First-principles data

CsYZnSe3 [Cmcm] by DD-r2SCANH => theoretical bandgap 3.86 eV [expt.: band gap = 2.41 eV (orthorhombic, single crystal, (010) face)]
AlInGa2As3Sb [Amm2], +4.5% biaxial strain in the (001) plane, other dimensions held by r²SCAN => theoretical bandgap 0.00 eV
MgCd2SbClI2 [Pm] by EV93 => theoretical bandgap 1.10 eV
NaBiS2 (sodium bismuth disulfide) [Pm] by HSE06 => theoretical bandgap 0.67 eV [expt.: NaBiS2 (alloy, Fm-3m): band gap = 1.4 eV (nanostructure, optical absorption)]
Ca2LaNbO6 [R3], at 16 GPa by HSE06 => theoretical bandgap 5.34 eV
Na2GeN2 [I4/mmm], -0.75% biaxial strain in the (100) plane by HSE06 => theoretical bandgap 1.45 eV
Ba4PI4Br [C2/m], -1.6% biaxial strain in the (100) plane by HSE06 => theoretical bandgap 2.32 eV
MgCaO2 [Pmmn] by HSEsol => theoretical bandgap 5.80 eV